Computed values

r2SCAN+D3(BJ) run on SnTiSe2Te2 in Pm finished: lattice parameter a = 6.403 angstrom, b lattice parameter = 3.752 angstrom, c lattice constant = 6.880 angstrom
GGA-PBEsol run on dhcp silver, (0001) surface plane, thickness t = 11.7 Å finished: surface energy γ = 1.01 J m⁻² [experiment: Ag (Fm-3m): mean surface energy = 1.14 J/m² (crystal-vapour)]
HSE06 hybrid DFT run on Al4P3N in P-43m finished: calculated widest gap in the density of states around EF = 1.333 eV, calculated energy of the lowest unoccupied state relative to the highest occupied state = 1.333 eV
GGA-PBE run on AuPd in R-3m, (11-20) surface plane, thickness t = 7.0 Å finished: N(E) within ~0.2 eV of EF = 0.666 states/eV per atom
HSE06@PBE run on antimony sulfide in C2/m, sheet, 2 monolayers finished: EA = 4.58 eV
WC run on wurtzite HgS in P63mc, (10-10) surface, 7.2 Å film finished: surface energy γ = 0.28 J m⁻²
DFT-LDA run on SnSSe in P2/m finished: calculated Eg (direct) = 0.752 eV
GGA-PBE run on PdTl2Cl4 in P4/mmm, cadmium atom occupying a thallium lattice site (Cd_Tl), 1/8 substitution finished: c lattice constant = 4.291 angstrom, ⟨dNN⟩ (dopant site, 8-fold coordination) = 2.974 angstrom, relative change in mean atomic volume = -2.731 %
HSE06 hybrid DFT run on ordered PbS0.5Se0.5 in Pmn21, (100) surface plane, thickness t = 4.3 Å finished: calculated Eg (direct) = 2.386 eV [experiment: bulk PbS0.5Se0.5 (alloy, Fm-3m): band gap = 0.33 eV (300 K)]
GGA-PBE run on MnP2SnSe6, sheet finished: EA = 4.09 eV
GGA-PBEsol run on hcp cadmium in P63/mmc, (0001) surface plane, thickness t = 15.9 Å finished: work function φ = 3.70 eV [experiment: Cd (hexagonal close-packed, P63/mmc): work function = 4.07 eV (photoelectric)]
GGA-PBEsol run on PtTe, (10-10) film, approximately 7 Å thick, with S on the outermost Te sites finished: N(E) within ~0.2 eV of EF = 0.615 states/eV per atom